1. SrAl2O4 in P21: r²SCANh theoretical minimum vertical gap between the valence and conduction bands 5.88 eV, theoretical SOC-corrected band gap 5.79 eV, density ρ 3.58 g/cc, E_hull (compound itself excluded from the hull) -7 meV per atom [lab value: optical gap 6.5 eV (onset of fundamental absorption in VUV spectra)]
2. thortveitite-type In2Ge2O7 in C2/m: HSE06 theoretical minimum vertical gap between the valence and conduction bands 3.94 eV [lab value: band gap 4.43 eV]
3. Gd2Te3 in Pnma: HSE06 theoretical minimum vertical gap between the valence and conduction bands 0.54 eV
4. tetragonal Cu₂MgSnTe₄ in I4̄2m, No. 121: HSE06 theoretical minimum vertical gap between the valence and conduction bands 0.89 eV, theoretical SOC-corrected band gap 0.67 eV
5. orthorhombic CaSc₂S₄ in Pnma, No. 62: HSE06 theoretical minimum vertical gap between the valence and conduction bands 2.26 eV
6. In4AsP3 in Amm2: r²SCAN theoretical minimum vertical gap between the valence and conduction bands 0.74 eV
7. NiTeO3 in Pnma: r²SCANh theoretical minimum vertical gap between the valence and conduction bands 3.57 eV, density ρ 6.72 g/cc, E_hull (compound itself excluded from the hull) 49 meV per atom
8. baddeleyite-type tantalum oxide nitride: r²SCANh theoretical minimum vertical gap between the valence and conduction bands 3.30 eV, theoretical SOC-corrected band gap 3.06 eV, density ρ 11.02 g/cc, E_hull (compound itself excluded from the hull) -55 meV per atom [lab value: smallest direct gap 2.67 eV (powder, optical), band gap 2.5 eV]